First-principles data

- Au2Rb4O (I4/mmm): r²SCAN, at 300 K with vibrations V(300 K) from r2SCAN with phonon contributions 38.18 Å³/atom
- inverse Heusler CoFe2Si: r²SCAN, at 300 K with vibrations V(300 K) from r2SCAN with phonon contributions 10.91 Å³/atom
- BaB2C6 (Fmm2): r²SCAN, at 300 K with vibrations V(300 K) from r2SCAN with phonon contributions 13.57 Å³/atom
- K3LuSi2O8H2 (P-1): r²SCAN, at 300 K with vibrations V(300 K) from r2SCAN with phonon contributions 13.42 Å³/atom
- trinickel boride (Ni3B) (Pnma): r²SCAN, at 300 K with vibrations V(300 K) from r2SCAN with phonon contributions 9.26 Å³/atom [experiment: volume = 9.48 Å³/atom (293 K, diffraction)]
- In2Y (Imma): r²SCAN, at 300 K with vibrations V(300 K) from r2SCAN with phonon contributions 26.03 Å³/atom
- BiCaK (P4/nmm): r²SCAN+rVV10, at 300 K with vibrations V(300 K) from r2SCAN with phonon contributions 40.90 Å³/atom
- NbBeB (I41md): r²SCAN, at 300 K with vibrations V(300 K) from r2SCAN with phonon contributions 10.16 Å³/atom
- strontium disulfide (SrS2) (P4/mbm): r²SCAN, at 300 K with vibrations V(300 K) from r2SCAN with phonon contributions 24.71 Å³/atom
- alpha-boron suboxide: r²SCAN, at 300 K with vibrations V(300 K) from r2SCAN with phonon contributions 7.41 Å³/atom [experiment: volume = 7.37 Å³/atom (diffraction)]
- Al4CO4 (Cmc21): r²SCAN, at 300 K with vibrations V(300 K) from r2SCAN with phonon contributions 12.47 Å³/atom [experiment: volume = 12.46 Å³/atom (diffraction)]
- CoVB3 (Cmcm): r²SCAN, at 300 K with vibrations V(300 K) from r2SCAN with phonon contributions 7.79 Å³/atom [experiment: volume = 7.95 Å³/atom (diffraction)]
- NaInS2 (R-3m): r²SCAN, at 300 K with vibrations V(300 K) from r2SCAN with phonon contributions 21.38 Å³/atom [experiment: volume = 20.76 Å³/atom (diffraction)]
- Be2Mo6C7 (R-3m): r²SCAN, at 300 K with vibrations V(300 K) from r2SCAN with phonon contributions 9.63 Å³/atom
- AgCaSb (Pnma): r²SCAN, at 300 K with vibrations V(300 K) from r2SCAN with phonon contributions 25.44 Å³/atom [experiment: volume = 24.75 Å³/atom (diffraction)]
- BeRb4P2 (R-3m): r²SCAN+rVV10, at 300 K with vibrations V(300 K) from r2SCAN with phonon contributions 36.25 Å³/atom